Compound	Symmetry	Case	Method	Remark	Result	experimental value
BiSb<sub>5</sub>Se<sub>9</sub>	-	free-standing 2D crystal, uniaxial strain of +2.4% in the sheet plane, transverse to the shortest primitive vector	WC	-	electron effective mass 0.11 mₑ	-
baddeleyite-type hafnium oxide	-	-	SCAN	doubtful	direction-averaged hole mass m<sub>h</sub> (harmonic mean) 2.539 mₑ	-
indium monotelluride	-	free-standing 2D crystal, uniaxial strain of +1% in the sheet plane, transverse to the shortest primitive vector	HSE06@PBE	-	calculated E<sub>g</sub> 1.85 eV	-
selenium	P3<sub>1</sub>21	+1.5% (0001) biaxial strain	PBE+D3(BJ)	-	electron effective mass 0.12 mₑ	-
lanthanum copper oxyselenide	P4/nmm	ε_[100] = +1%, uniaxial	PBEsol	without LO-TO splitting	maximum zone-center phonon frequency (no LO-TO splitting) 433 cm^-1	-
Pb<sub>4</sub>CI<sub>4</sub>	I4/mmm	-	r2SCAN	-	V/N 32.0 Å^3/atom	-
vacancy-ordered double perovskite rubidium hexachlorostannate	-	-	LDA	-	calculated E<sub>g</sub> 2.31 eV	optical gap 4.42 eV (powder, diffuse reflectance)
8H-zinc sulfide	-	-	HSE06@PBE	-	calculated E<sub>g</sub> 3.34 eV	band gap 3.83 eV (8H)
ZrSSe	-	sheet	revPBE	-	E<sub>vac</sub> − E<sub>VBM</sub> 5.84 eV	-
GeMo3C3Sn	P3m1	-	PBE	-	DOS within ~0.2 eV of E<sub>F</sub> 0.529 states/eV per atom	-
GeSiO<sub>4</sub>	P-3m1	-	HSE06@PBE	-	calculated E<sub>g</sub> 5.56 eV	-
B2 ScRu	Pm-3m	at 4 GPa	PBEsol	-	DOS within ~0.2 eV of E<sub>F</sub> 0.865 states/eV per atom; average electron speed at the Fermi level 5.455 10⁵ m/s; melting temperature T<sub>m</sub> 2100 K	ScRu (CsCl type, Pm-3m) at ambient pressure: melting point 2210 °C